spinel ZnGa$_{2}$O$_{4}$ [No. 227] by Boltzmann equation in the hybrid HSE06 => κ$_{C}$/(κ$_{P}$ + κ$_{C}$) at 300 K (phonon BTE, HSE06) 3.15 %, lattice thermal conductivity anisotropy ratio κ$_{max}$/κ$_{min}$ at 300 K (BTE, HSE06) 1.00, LTC in the most thermally resistive direction at 300 K from the phonon Boltzmann equation at the HSE06 level 23.32 W/m·K, mode-averaged phonon linewidth normalized by frequency at 300 K with the HSE06 hybrid functional 1.6 %, Tr(κ$_{ph}$)/3 at 300 K at the HSE06 level 23.32 W/m·K; vs experiment: thermal conductivity 22.13 W/(m K) (spinel, single crystal, 298 K)
Sm$_{2}$GeO$_{5}$ [No. 15] by Boltzmann equation in the hybrid HSE06 => κ$_{C}$/(κ$_{P}$ + κ$_{C}$) at 300 K (phonon BTE, HSE06) 16.04 %, lattice thermal conductivity anisotropy ratio κ$_{max}$/κ$_{min}$ at 300 K (BTE, HSE06) 1.11, LTC in the most thermally resistive direction at 300 K from the phonon Boltzmann equation at the HSE06 level 2.51 W/m·K, mode-averaged phonon linewidth normalized by frequency at 300 K with the HSE06 hybrid functional 2.3 %, Tr(κ$_{ph}$)/3 at 300 K at the HSE06 level 2.65 W/m·K
NdLuSc$_{2}$O$_{6}$ [No. 31] by Boltzmann equation in the hybrid HSE06 => κ$_{C}$/(κ$_{P}$ + κ$_{C}$) at 300 K (phonon BTE, HSE06) 14.00 %, lattice thermal conductivity anisotropy ratio κ$_{max}$/κ$_{min}$ at 300 K (BTE, HSE06) 1.26, LTC in the most thermally resistive direction at 300 K from the phonon Boltzmann equation at the HSE06 level 3.11 W/m·K, mean relative phonon linewidth at 300 K (BTE, HSE06) 3.20 %, Tr(κ$_{ph}$)/3 at 300 K at the HSE06 level 3.5 W/m·K
LaY$_{7}$O$_{12}$ [No. 15] by Boltzmann equation in the hybrid HSE06 => κ$_{C}$/(κ$_{P}$ + κ$_{C}$) at 300 K (phonon BTE, HSE06) 8.00 %, lattice thermal conductivity anisotropy ratio κ$_{max}$/κ$_{min}$ at 300 K (BTE, HSE06) 1.01, smallest principal value of the lattice thermal conductivity tensor at 300 K (HSE06) 7.80 W/m·K, mean relative phonon linewidth at 300 K (BTE, HSE06) 1.60 %, average lattice thermal conductivity at 300 K from the Boltzmann transport equation (HSE06) 7.85 W/m·K
PtSnO$_{4}$ [No. 13] by Boltzmann equation in the hybrid HSE06 => κ$_{C}$/(κ$_{P}$ + κ$_{C}$) at 300 K (phonon BTE, HSE06) 0.48 %, lattice thermal conductivity anisotropy ratio κ$_{max}$/κ$_{min}$ at 300 K (BTE, HSE06) 1.54, LTC in the most thermally resistive direction at 300 K from the phonon Boltzmann equation at the HSE06 level 32.62 W/m·K, mean relative phonon linewidth at 300 K (BTE, HSE06) 0.49 %, Tr(κ$_{ph}$)/3 at 300 K at the HSE06 level 40.0 W/m·K
Be$_{2}$SeS [No. 115] by Boltzmann equation in the hybrid HSE06 => κ$_{C}$/(κ$_{P}$ + κ$_{C}$) at 300 K (phonon BTE, HSE06) 0.08 %, lattice thermal conductivity anisotropy ratio κ$_{max}$/κ$_{min}$ at 300 K (BTE, HSE06) 1.39, LTC in the most thermally resistive direction at 300 K from the phonon Boltzmann equation at the HSE06 level 66.79 W/m·K, mean relative phonon linewidth at 300 K (BTE, HSE06) 0.24 %, average lattice thermal conductivity at 300 K from the Boltzmann transport equation (HSE06) 84.21 W/m·K, orientation-averaged phonon thermal conductivity at 300 K for a crystallite size of 20 nm, calculated with the HSE06 hybrid functional 11.6 W/m·K
CaMg$_{2}$P$_{2}$ [No. 164] by Boltzmann equation in the hybrid HSE06 => κ$_{C}$/(κ$_{P}$ + κ$_{C}$) at 300 K (phonon BTE, HSE06) 1.45 %, lattice thermal conductivity anisotropy ratio κ$_{max}$/κ$_{min}$ at 300 K (BTE, HSE06) 1.15, LTC in the most thermally resistive direction at 300 K from the phonon Boltzmann equation at the HSE06 level 7.21 W/m·K, mode-averaged phonon linewidth normalized by frequency at 300 K with the HSE06 hybrid functional 1.2 %, average lattice thermal conductivity at 300 K from the Boltzmann transport equation (HSE06) 7.93 W/m·K
SrLaMnNbO$_{6}$ [No. 7] by Boltzmann equation in the hybrid HSE06 => κ$_{C}$/(κ$_{P}$ + κ$_{C}$) at 300 K (phonon BTE, HSE06) 19.16 %, mean relative phonon linewidth at 300 K (BTE, HSE06) 3.70 %
Lu$_{2}$GeO$_{5}$ [No. 15] by Boltzmann equation in the hybrid HSE06 => κ$_{C}$/(κ$_{P}$ + κ$_{C}$) at 300 K (phonon BTE, HSE06) 12.84 %, κ$_{lat}$ anisotropy (most conductive over least conductive direction) at T = 300 K in HSE06 1.4, smallest principal value of the lattice thermal conductivity tensor at 300 K (HSE06) 2.67 W/m·K, mode-averaged phonon linewidth normalized by frequency at 300 K with the HSE06 hybrid functional 2.2 %, average lattice thermal conductivity at 300 K from the Boltzmann transport equation (HSE06) 3.15 W/m·K
IrV$_{3}$O$_{9}$ [No. 15] by Boltzmann equation in the hybrid HSE06 => κ$_{C}$/(κ$_{P}$ + κ$_{C}$) at 300 K (phonon BTE, HSE06) 40.12 %, κ$_{lat}$ anisotropy (most conductive over least conductive direction) at T = 300 K in HSE06 1.3, smallest principal value of the lattice thermal conductivity tensor at 300 K (HSE06) 1.43 W/m·K, mode-averaged phonon linewidth normalized by frequency at 300 K with the HSE06 hybrid functional 5.7 %, average lattice thermal conductivity at 300 K from the Boltzmann transport equation (HSE06) 1.62 W/m·K
Ca$_{2}$PtO$_{4}$ [No. 61] by Boltzmann equation in the hybrid HSE06 => κ$_{C}$/(κ$_{P}$ + κ$_{C}$) at 300 K (phonon BTE, HSE06) 13.00 %, κ$_{lat}$ anisotropy (most conductive over least conductive direction) at T = 300 K in HSE06 1.4, smallest principal value of the lattice thermal conductivity tensor at 300 K (HSE06) 3.54 W/m·K, mode-averaged phonon linewidth normalized by frequency at 300 K with the HSE06 hybrid functional 3.4 %, average lattice thermal conductivity at 300 K from the Boltzmann transport equation (HSE06) 4.33 W/m·K
MgHgS$_{2}$ [No. 115] by Boltzmann equation in the hybrid HSE06 => κ$_{C}$/(κ$_{P}$ + κ$_{C}$) at 300 K (phonon BTE, HSE06) 2.75 %, lattice thermal conductivity anisotropy ratio κ$_{max}$/κ$_{min}$ at 300 K (BTE, HSE06) 1.83, LTC in the most thermally resistive direction at 300 K from the phonon Boltzmann equation at the HSE06 level 2.25 W/m·K, mean relative phonon linewidth at 300 K (BTE, HSE06) 3.16 %, Tr(κ$_{ph}$)/3 at 300 K at the HSE06 level 3.49 W/m·K
Cs$_{4}$BaSr$_{3}$As$_{4}$O$_{12}$ [No. 143] by Boltzmann equation in the hybrid HSE06 => κ$_{C}$/(κ$_{P}$ + κ$_{C}$) at 300 K (phonon BTE, HSE06) 26.97 %, lattice thermal conductivity anisotropy ratio κ$_{max}$/κ$_{min}$ at 300 K (BTE, HSE06) 2.41, LTC in the most thermally resistive direction at 300 K from the phonon Boltzmann equation at the HSE06 level 0.43 W/m·K, mean relative phonon linewidth at 300 K (BTE, HSE06) 5.28 %, Tr(κ$_{ph}$)/3 at 300 K at the HSE06 level 0.84 W/m·K
Sc$_{2}$TiO$_{5}$ [No. 36] by Boltzmann equation in the hybrid HSE06 => κ$_{C}$/(κ$_{P}$ + κ$_{C}$) at 300 K (phonon BTE, HSE06) 6.96 %, lattice thermal conductivity anisotropy ratio κ$_{max}$/κ$_{min}$ at 300 K (BTE, HSE06) 1.24, smallest principal value of the lattice thermal conductivity tensor at 300 K (HSE06) 8.00 W/m·K, mean relative phonon linewidth at 300 K (BTE, HSE06) 2.23 %, average lattice thermal conductivity at 300 K from the Boltzmann transport equation (HSE06) 9.18 W/m·K
Hf$_{7}$TiO$_{16}$ [No. 1] by Boltzmann equation in the hybrid HSE06 => κ$_{C}$/(κ$_{P}$ + κ$_{C}$) at 300 K (phonon BTE, HSE06) 18.30 %, lattice thermal conductivity anisotropy ratio κ$_{max}$/κ$_{min}$ at 300 K (BTE, HSE06) 1.36, smallest principal value of the lattice thermal conductivity tensor at 300 K (HSE06) 3.00 W/m·K, mean relative phonon linewidth at 300 K (BTE, HSE06) 2.47 %, average lattice thermal conductivity at 300 K from the Boltzmann transport equation (HSE06) 3.51 W/m·K
MgZnS$_{2}$ [No. 122] by Boltzmann equation in the hybrid HSE06 => κ$_{C}$/(κ$_{P}$ + κ$_{C}$) at 300 K (phonon BTE, HSE06) 1.35 %, lattice thermal conductivity anisotropy ratio κ$_{max}$/κ$_{min}$ at 300 K (BTE, HSE06) 1.09, LTC in the most thermally resistive direction at 300 K from the phonon Boltzmann equation at the HSE06 level 14.30 W/m·K, mean relative phonon linewidth at 300 K (BTE, HSE06) 0.97 %, Tr(κ$_{ph}$)/3 at 300 K at the HSE06 level 14.7 W/m·K
Ni(ClO$_{3}$)$_{2}$ [No. 14] by Boltzmann equation in the hybrid HSE06 => κ$_{C}$/(κ$_{P}$ + κ$_{C}$) at 300 K (phonon BTE, HSE06) 15.00 %, mean relative phonon linewidth at 300 K (BTE, HSE06) 3.80 %
BaCo$_{2}$(AsO$_{4}$)$_{2}$ [No. 148] by Boltzmann equation in the hybrid HSE06 => κ$_{C}$/(κ$_{P}$ + κ$_{C}$) at 300 K (phonon BTE, HSE06) 18.00 %, mean relative phonon linewidth at 300 K (BTE, HSE06) 3.70 %
MgSiO3 [Pbcn] by Boltzmann equation in the hybrid HSE06 => κ$_{C}$/(κ$_{P}$ + κ$_{C}$) at 300 K (phonon BTE, HSE06) 18.09 %, lattice thermal conductivity anisotropy ratio κ$_{max}$/κ$_{min}$ at 300 K (BTE, HSE06) 2.53, LTC in the most thermally resistive direction at 300 K from the phonon Boltzmann equation at the HSE06 level 2.97 W/m·K, mean relative phonon linewidth at 300 K (BTE, HSE06) 1.84 %, Tr(κ$_{ph}$)/3 at 300 K at the HSE06 level 4.5 W/m·K; vs experiment: MgSiO3 (enstatite, Pbca): thermal conductivity 4.34 W/(m K) (293 K)
Cu$_{2}$MgO$_{4}$ [No. 141] by Boltzmann equation in the hybrid HSE06 => κ$_{C}$/(κ$_{P}$ + κ$_{C}$) at 300 K (phonon BTE, HSE06) 2.22 %, lattice thermal conductivity anisotropy ratio κ$_{max}$/κ$_{min}$ at 300 K (BTE, HSE06) 7.28, LTC in the most thermally resistive direction at 300 K from the phonon Boltzmann equation at the HSE06 level 6.53 W/m·K, mean relative phonon linewidth at 300 K (BTE, HSE06) 0.86 %, Tr(κ$_{ph}$)/3 at 300 K at the HSE06 level 33.9 W/m·K
Ga$_{3}$AlN$_{4}$ [No. 186] by Boltzmann equation in the hybrid HSE06 => κ$_{C}$/(κ$_{P}$ + κ$_{C}$) at 300 K (phonon BTE, HSE06) 0.28 %, lattice thermal conductivity anisotropy ratio κ$_{max}$/κ$_{min}$ at 300 K (BTE, HSE06) 1.03, LTC in the most thermally resistive direction at 300 K from the phonon Boltzmann equation at the HSE06 level 139.41 W/m·K, mean relative phonon linewidth at 300 K (BTE, HSE06) 0.34 %, Tr(κ$_{ph}$)/3 at 300 K at the HSE06 level 140.9 W/m·K
Sn$_{2}$GeSi [No. 122] by Boltzmann equation in the hybrid HSE06 => κ$_{C}$/(κ$_{P}$ + κ$_{C}$) at 300 K (phonon BTE, HSE06) 0.37 %, lattice thermal conductivity anisotropy ratio κ$_{max}$/κ$_{min}$ at 300 K (BTE, HSE06) 1.05, LTC in the most thermally resistive direction at 300 K from the phonon Boltzmann equation at the HSE06 level 59.80 W/m·K, mode-averaged phonon linewidth normalized by frequency at 300 K with the HSE06 hybrid functional 0.4 %, average lattice thermal conductivity at 300 K from the Boltzmann transport equation (HSE06) 61.89 W/m·K
Cu$_{3}$Nb$_{2}$O$_{8}$ [No. 2] by Boltzmann equation in the hybrid HSE06 => κ$_{C}$/(κ$_{P}$ + κ$_{C}$) at 300 K (phonon BTE, HSE06) 7.00 %, mean relative phonon linewidth at 300 K (BTE, HSE06) 2.40 %
C-type Lu$_{2}$Si$_{2}$O$_{7}$ by Boltzmann equation in the hybrid HSE06 => κ$_{C}$/(κ$_{P}$ + κ$_{C}$) at 300 K (phonon BTE, HSE06) 2.12 %, lattice thermal conductivity anisotropy ratio κ$_{max}$/κ$_{min}$ at 300 K (BTE, HSE06) 1.51, LTC in the most thermally resistive direction at 300 K from the phonon Boltzmann equation at the HSE06 level 7.83 W/m·K, mode-averaged phonon linewidth normalized by frequency at 300 K with the HSE06 hybrid functional 1.6 %, average lattice thermal conductivity at 300 K from the Boltzmann transport equation (HSE06) 9.88 W/m·K; vs experiment: thermal conductivity 4.4 W/(m K) (295 K)
rock-salt ZnO by Boltzmann equation in the hybrid HSE06 => κ$_{C}$/(κ$_{P}$ + κ$_{C}$) at 300 K (phonon BTE, HSE06) 4.07 %, lattice thermal conductivity anisotropy ratio κ$_{max}$/κ$_{min}$ at 300 K (BTE, HSE06) 1.00, LTC in the most thermally resistive direction at 300 K from the phonon Boltzmann equation at the HSE06 level 10.03 W/m·K, mean relative phonon linewidth at 300 K (BTE, HSE06) 6.25 %, Tr(κ$_{ph}$)/3 at 300 K at the HSE06 level 10.0 W/m·K; vs experiment: ZnO (hexagonal, P63mc): thermal conductivity 54 W/(m K) (300 K, mean over crystal axes)
famatinite InGa$_{3}$As$_{4}$ by Boltzmann equation in the hybrid HSE06 => κ$_{C}$/(κ$_{P}$ + κ$_{C}$) at 300 K (phonon BTE, HSE06) 0.63 %, lattice thermal conductivity anisotropy ratio κ$_{max}$/κ$_{min}$ at 300 K (BTE, HSE06) 1.07, LTC in the most thermally resistive direction at 300 K from the phonon Boltzmann equation at the HSE06 level 21.97 W/m·K, mean relative phonon linewidth at 300 K (BTE, HSE06) 0.60 %, Tr(κ$_{ph}$)/3 at 300 K at the HSE06 level 23.0 W/m·K
ZnAl3ZrN5 [P63mc] by Boltzmann equation in the hybrid HSE06 => κ$_{C}$/(κ$_{P}$ + κ$_{C}$) at 300 K (phonon BTE, HSE06) 0.85 %, lattice thermal conductivity anisotropy ratio κ$_{max}$/κ$_{min}$ at 300 K (BTE, HSE06) 3.00, LTC in the most thermally resistive direction at 300 K from the phonon Boltzmann equation at the HSE06 level 13.18 W/m·K, mean relative phonon linewidth at 300 K (BTE, HSE06) 0.99 %, Tr(κ$_{ph}$)/3 at 300 K at the HSE06 level 30.7 W/m·K
paracostibite (CoSbS) by Boltzmann equation in the hybrid HSE06 => κ$_{C}$/(κ$_{P}$ + κ$_{C}$) at 300 K (phonon BTE, HSE06) 0.56 %, lattice thermal conductivity anisotropy ratio κ$_{max}$/κ$_{min}$ at 300 K (BTE, HSE06) 1.32, LTC in the most thermally resistive direction at 300 K from the phonon Boltzmann equation at the HSE06 level 17.67 W/m·K, mean relative phonon linewidth at 300 K (BTE, HSE06) 0.32 %, Tr(κ$_{ph}$)/3 at 300 K at the HSE06 level 20.93 W/m·K; vs experiment: thermal conductivity 7.86 W/(m K) (polycrystal, 98% dense, 300 K, laser flash with DSC heat capacity)
B$_{4}$As$_{3}$P [No. 31] by Boltzmann equation in the hybrid HSE06 => κ$_{C}$/(κ$_{P}$ + κ$_{C}$) at 300 K (phonon BTE, HSE06) 0.00 %, lattice thermal conductivity anisotropy ratio κ$_{max}$/κ$_{min}$ at 300 K (BTE, HSE06) 1.13, LTC in the most thermally resistive direction at 300 K from the phonon Boltzmann equation at the HSE06 level 272.31 W/m·K, mean relative phonon linewidth at 300 K (BTE, HSE06) 0.10 %, Tr(κ$_{ph}$)/3 at 300 K at the HSE06 level 288.2 W/m·K
InV$_{3}$O$_{8}$ [No. 1] by Boltzmann equation in the hybrid HSE06 => κ$_{C}$/(κ$_{P}$ + κ$_{C}$) at 300 K (phonon BTE, HSE06) 12.08 %, mean relative phonon linewidth at 300 K (BTE, HSE06) 2.82 %
Y$_{2}$O$_{2}$(O$_{2}$) [No. 12] by Boltzmann equation in the hybrid HSE06 => κ$_{C}$/(κ$_{P}$ + κ$_{C}$) at 300 K (phonon BTE, HSE06) 1.16 %, lattice thermal conductivity anisotropy ratio κ$_{max}$/κ$_{min}$ at 300 K (BTE, HSE06) 1.18, LTC in the most thermally resistive direction at 300 K from the phonon Boltzmann equation at the HSE06 level 15.11 W/m·K, mean relative phonon linewidth at 300 K (BTE, HSE06) 1.23 %, Tr(κ$_{ph}$)/3 at 300 K at the HSE06 level 16.9 W/m·K
NbSbO$_{5}$ [No. 63] by Boltzmann equation in the hybrid HSE06 => κ$_{C}$/(κ$_{P}$ + κ$_{C}$) at 300 K (phonon BTE, HSE06) 3.00 %, lattice thermal conductivity anisotropy ratio κ$_{max}$/κ$_{min}$ at 300 K (BTE, HSE06) 3.08, LTC in the most thermally resistive direction at 300 K from the phonon Boltzmann equation at the HSE06 level 10.72 W/m·K, mean relative phonon linewidth at 300 K (BTE, HSE06) 1.50 %, Tr(κ$_{ph}$)/3 at 300 K at the HSE06 level 20.4 W/m·K